DFT results

cubic FeIr₇ (#225), P = 15 GPa by HSE06 hybrid DFT (remark: not the ground state) => density of electronic states g(E) within roughly 0.2 eV on either side of the Fermi level 0.611 states/eV per atom, near-E_F spin polarization -6.95 %, maximum local spin moment 3.693 Bohr magnetons
monoclinic AcLaTl₂Se₃S (#6) by LAK => hole effective mass (harmonic mean over directions) 0.411 m_0
orthorhombic sodium thioarsenate (#31) by r2SCAN meta-GGA => low-frequency dielectric constant 5.5
alpha-tellurium dioxide (#92), -1.2% [100] uniaxial strain by TASK => calculated smallest direct gap 4.152 eV; vs measured: unstrained TeO2 (alpha-TeO2 (paratellurite), P41212): smallest direct gap = 3.79 eV (powder, diffuse reflectance spectroscopy)
orthorhombic ZrMoTe₄ (#59) by r2SCAN+rVV10 => enthalpy of formation -0.54 eV per atom
orthorhombic ordered Ge₀.₁Si₀.₉ (#44) by evGW@r2SCAN => calculated smallest direct gap 1.357 eV
monoclinic Sc₆As₂PSe₃ (#12), -1.2% [100] uniaxial strain by r2SCAN meta-GGA => lattice parameter a 12.01 Å, lattice constant b 5.436 Å, c 7.717 Å, crystal density 4.773 g cm⁻³, ⟨d_NN⟩ 2.678 Å, shortest P–X distance (X in the first shell) 2.632 Å
L10 AuCu (P4/mmm) by GGA-PBEsol => density of electronic states g(E) within roughly 0.2 eV on either side of the Fermi level 0.289 states/eV per atom, average Fermi velocity 9.343 10⁵ m/s